Simulation summary

Within PET-MAD-S 1.6 (machine-learned potential), HfWGeSiO8 (P-1) is found to have a bulk elastic modulus of 263 GPa.

Within PET-MAD-S 1.6 (machine-learned potential), KLaAl2Ge2 (Pmm2) is found to have a bulk elastic modulus of 56 GPa.

Within MACE-MPA-0 (machine-learned potential), HfTi3VN5 (Cm) is found to have a bulk elastic modulus of 244 GPa.

Within MACE-MPA-0 (machine-learned potential), Ba2RuNbO6 (P4/mmm) is found to have a bulk elastic modulus of 155 GPa.

HfRuSi2 (Pmma) was studied in SevenNet-l3i5 (machine-learned potential), where its bulk elastic modulus equals 147 GPa.

zinc-blende InSb (F-43m) was studied in optB86b-vdW, where its bulk elastic modulus equals 40 GPa. In experiments on it, the bulk modulus is 48.1 GPa (single crystal, 0 K, ultrasonic pulses).

Within r2SCAN, rock-salt mercuric sulfide is found to have a bulk elastic modulus of 77 GPa. In the lab, HgS (cinnabar, P3121) shows a bulk modulus of 19.4 GPa (powder, compressibility data).

BaAu2Se2 (I4/mmm) was studied in PET-OMAD-S (machine-learned potential), where its bulk elastic modulus equals 66 GPa.